trigonal CSi5 in P3m1 / GFN1-xTB (tight binding) / G_VRH: 44.05 GPa / VRH Young's modulus: 113.9 GPa / c11: 136.8 GPa / c12: 69.93 GPa / c13: 51.47 GPa / c33: 215.4 GPa
rock salt InN / optB88-vdW / G_VRH: 95.59 GPa / VRH Young's modulus: 238.0 GPa / c11: 253.1 GPa / c12: 106.5 GPa / c44: 114.2 GPa / νH: 0.245
cubic Sc3GaC in Pm-3m / GGA-PBE / G_VRH: 85.65 GPa / VRH Young's modulus: 200.3 GPa / c11: 230.4 GPa / c12: 36.26 GPa / c44: 78.79 GPa / νH: 0.169
α-SnTe / GGA-PBEsol / G_VRH: 30.84 GPa / VRH Young's modulus: 75.91 GPa / c11: 86.80 GPa / c12: 18.83 GPa / c13: 35.53 GPa / c33: 69.48 GPa [lab value: SnTe (Fm-3m): shear modulus 20.8 GPa (isotropic average of measured elastic constants), Young's modulus 51.2 GPa (ultrasonic pulse echo)]
cubic Li6NiCl8 in Fm-3m / MACE-MPA-0 (machine-learned potential) / G_VRH: 17.87 GPa / VRH Young's modulus: 45.28 GPa / c11: 51.96 GPa / c12: 22.61 GPa / c44: 20.39 GPa / νH: 0.267
LiZnP in F-43m / vdW-DF-C09 / G_VRH: 56.11 GPa / VRH Young's modulus: 133.2 GPa / c11: 138.1 GPa / c12: 37.30 GPa / c44: 60.27 GPa
tetragonal La2Co2AlAs in P4mm / PET-OMat-S (machine-learned potential) / G_VRH: 24.17 GPa / VRH Young's modulus: 62.82 GPa / c11: 114.7 GPa / c12: 39.31 GPa / c13: 35.89 GPa / c33: 53.71 GPa
WO3 in Pm-3m / MACE-MPA-0 (machine-learned potential) / G_VRH: 112.7 GPa / VRH Young's modulus: 286.3 GPa / energy difference ΔE with respect to the P4/nmm phase: 1.48 meV per atom / νH: 0.271 / speed of sound (longitudinal, polycrystalline): 7.321 km s⁻¹ / transverse acoustic velocity vT in polycrystalline form: 4.105 km s⁻¹